Calculated properties

TPSS run on IrRu (space group P-6m2, No. 187), -1.2% isotropic strain within the (0001) plane finished: calculated band gap Eg = 0.00 eV
HSE06@PBE run on TaLaBa2O6 (space group R-3, No. 148), +1% isotropic strain within the (0001) plane finished: calculated band gap Eg = 5.23 eV
DFT (PBEsol) run on TaAs (space group I41md, No. 109), -3% isotropic strain within the (110) plane finished: ε⊥ (normal to the (110) plane) = 1.310 %
DFT-LDA run on PbPS3, sheet finished: electron affinity (EA) = 4.19 eV
r2SCAN+rVV10 run on GeSb2S4 (space group R3m), at 6 GPa finished: cell volume per atom = 20.7 A^3/atom
SCAN run on HgPbS2 (space group R3m, No. 160), pressure: 1.5 GPa finished: calculated band gap Eg = 0.45 eV
GFN1-xTB (tight binding) run on Ti3ZrO8 (space group P2/m, No. 10), -3% isotropic strain within the (010) plane finished: cell volume per atom = 9.5 A^3/atom
DFT (PBEsol) run on Nb4C3Si MAX phase finished: cell volume per atom = 12.3 A^3/atom
HSE06@PBE run on Sb2SeTe2, 2D slab, strained +0.5% along both in-plane axes finished: calculated Eg (direct) = 1.242 eV
GW (G0W0@PBE) run on NbHfCaCsO6 (space group F-43m, No. 216) finished: calculated Eg (direct) = 3.803 eV
WC run on Zn3Au (space group P-6m2, No. 187), in the unit cell of AuCu3 finished: density of states within about 0.2 eV of the Fermi energy = 0.200 states/eV per atom, ⟨vF⟩ = 10.66 10⁵ m/s
PET-OMat-S (machine-learned potential) run on ceria (CeO2), -1% uniaxial strain parallel to [110] finished: cell volume per atom = 13.5 A^3/atom; vs experimental value: unstrained CeO2 (Fm-3m): volume = 13.18 Å³/atom (298 K, diffraction)
DFT (PBE) run on CuScTe2 (space group P3m1, No. 156), +2% strain along [11-20], no Poisson relaxation finished: lowest zone-center optical phonon frequency (negative if imaginary) = 61.73 cm^-1
HSE03 run on Cu2CsI3 (space group Cmcm, No. 63) finished: calculated band gap Eg = 3.35 eV
rVV10 run on AlB3N4 (space group Amm2, No. 38) finished: cell volume per atom = 10.3 A^3/atom
LAK run on NaCl-type CdTe finished: density of states within about 0.2 eV of the Fermi energy = 0.310 states/eV per atom, ⟨vF⟩ = 4.731 10⁵ m/s